{"formula": "FeNbO4", "sg": "Cmmm", "case": "no spin", "xc": "PW91", "remark": "doubtful: it includes the strain energy of another functional's geometry", "energy difference E − E(FM start) [meV per Fe atom]": 378.2}
{"formula": "strontium hafnium titanium oxide (Sr2HfTiO6)", "sg": "I4/m, #87", "xc": "PBEsol+U", "volume per atom [Å3/atom]": 12.8}
{"formula": "Al2PAs", "sg": "P3m1, #156", "case": "(0001)-plane biaxial strain: +3.6%", "xc": "GGA-PBE", "cell length a [Å]": 4.106, "unit-cell parameter c [Å]": 6.413, "mass density [g/cm^3]": 2.835, "mean nearest-neighbor separation [Å]": 2.441, "minimum first-shell coordination distance d_min of Al [Å]": 2.399, "distance from Al to its farthest first-shell neighbor [Å]": 2.507}
{"formula": "Hf2Ti2C3N", "sg": "R3m, #160", "xc": "PET-OMAD-S (machine-learned potential)", "lowest zone-center optical phonon frequency (negative if imaginary) [cm⁻¹]": 110.6}
{"formula": "gold sulfide (Au2S3)", "sg": "Fdd2, #43", "xc": "GGA-PBE", "volume per atom [Å3/atom]": 21.5}
{"formula": "chromium nitride (CrN)", "sg": "I4/mmm, #139", "xc": "GGA-PBEsol", "Voigt–Reuss–Hill shear modulus [GPa]": 143.1, "aggregate Young's modulus Y (VRH) [GPa]": 365.2, "maximum site-projected spin moment [μ_B]": 2.132, "Poisson's ratio (Hill)": 0.276, "longitudinal sound velocity vl (polycrystalline) [km/s]": 8.438, "shear sound speed (polycrystalline) [km/s]": 4.695, "lab value": "CrN (B1-NaCl, Fm-3m): Young's modulus 400 GPa; CrN (Fm-3m): Poisson's ratio 0.22 (film); CrN (orthorhombic antiferromagnetic, Pnma): ordered moment 2.36 μB (for Cr, neutron diffraction)"}
{"formula": "magnesium zinc oxide (MgZnO2)", "sg": "P3m1, #156", "case": "P3m1-type order, 12% pairs of dissimilar atoms", "xc": "GGA-PBE", "remark": "doubtful: it includes the strain energy of another functional's geometry", "total energy minus that of the P3m1 configuration in which 25% of pairs are unlike [meV/atom]": 2.385}
{"formula": "α-Sn", "sg": "Fd-3m, #227", "xc": "GGA-PBEsol", "volume per atom [Å3/atom]": 34.7, "lab value": "volume 34.19 Å³/atom (diffraction)"}